First-principles data

HSE06 hybrid DFT run on C40 TaGe2 (space group P6422) finished: density of states within about 0.2 eV of the Fermi energy = 0.305 states/eV per atom
MS1 run on Ru3Zr2Hf (space group P4/mmm) finished: density of states within about 0.2 eV of the Fermi energy = 0.231 states/eV per atom
r²SCAN+rVV10 run on Ba2CuO3 (space group Immm) finished: volume per atom = 17 Å³/atom
r²SCAN+D4+SOC run on ordered Mg0.4Hg0.2Zn0.4Se (space group I-4m2), at a pressure of 2 GPa finished: volume per atom = 24 Å³/atom
r2SCAN meta-GGA run on zinc-blende ZnTe, +2.25% biaxial strain parallel to (111) finished: E(ε) − E(0) = 8.944 meV/atom, mean in-plane stress (negative in compression) = 2.204 GPa
Hartree-Fock run on ordered La2Se0.5S1.5Po (space group Cm) (remark: doubtful: it includes the strain energy of another functional's geometry) finished: ΔE_mix vs. P-3m1 La2S2Po and P-3m1 La2Se2Po = 6.550 meV/atom
DFT (PBEsol) run on GaZn2Ti (space group P4/mmm) finished: min. optical phonon freq. at Γ (imag. as negative) = 145.9 1/cm, phonon contribution to the basal-plane electrical resistivity at 300 K = 9.435 μΩ cm, phonon-limited resistivity along the c axis at 300 K = 12.47 μΩ cm, e-ph coupling constant = 0.171, electron mean free path at 300 K = 15.05 nm
r2SCAN meta-GGA run on FeRbSe2 (space group C2/c) finished: volume per atom = 30 Å³/atom
r²SCAN+rVV10 run on TaCoCu4 (space group F-43m), on the lattice of TaIrCu4 (remark: doubtful: the cells may be in different spin or electronic states, so their differences needn't come from the stated change) finished: net magnetic moment μ = 0.1 μB per atom
GFN1-xTB (tight binding) run on ordered Ga1.5Al1.5BAs4 (space group R3m) finished: volume per atom = 20 Å³/atom
r2SCAN meta-GGA run on MgZnS2 (space group I-42d), at 3 GPa finished: cell length a = 5.466 Å, unit-cell edge length c = 10.85 Å, density = 3.151 g cm⁻³, mean nearest-neighbour distance = 2.338 Å, shortest Zn–X distance (X in the first shell) = 2.315 Å, longest Zn–neighbour distance in the first coordination sphere = 2.315 Å
DFT (PBEsol) run on In2ScN3 (space group Imm2) finished: K_0 = 140 GPa
r2SCAN meta-GGA run on Pt2NiCo6Ti3 (space group C2/m) (remark: doubtful) finished: volume per atom = 12 Å³/atom
r2SCAN meta-GGA run on ordered Mg0.5Cd0.5O (space group R3m), +2.4% biaxial strain parallel to (0001) finished: volume per atom = 14 Å³/atom
DFT (PBEsol) run on fluorite CdF2 (space group Fm-3m), -2.25% uniaxial strain along [111] (remark: doubtful: two programs disagree under PBEsol) finished: isotropic average of the lattice thermal conductivity tensor at 300 K = 3.821 W m-1 K-1, 300 K lattice thermal conductivity (LTC) transverse to the c axis = 3.679 W m-1 K-1, lattice contribution to the c-axis thermal conductivity at 300 K = 4.105 W m-1 K-1, directionally averaged lattice thermal conductivity at 300 K without isotope scattering = 3.830 W m-1 K-1; vs measured: unstrained CdF2 (Fm-3m): thermal conductivity 4.4 W/(m K) (300 K, steady-state longitudinal heat flow), thermal conductivity 4.3 W/(m K) (300 K)
r2SCAN meta-GGA run on osmium (Os) (space group P63/mmc) finished: elastic stiffness constant C44 = 274.8 GPa, frequency of the highest optical mode at Γ in the computed cell = 221.3 1/cm, polycrystalline Poisson's ratio ν (Hill average) = 0.242, polycrystalline longitudinal sound velocity = 5.968 km/s, isotropic aggregate V_S = 3.483 km/s, θ_D from elastic constants = 476.7 K; vs measured: C44 259.2 GPa (single crystal, 300 K), Poisson's ratio 0.253 (A3 (hcp)), longitudinal speed of sound 5750 m/s (polycrystal, 293 K), transverse speed of sound 3340 m/s (hcp), Debye temperature 500 K (low-temperature value)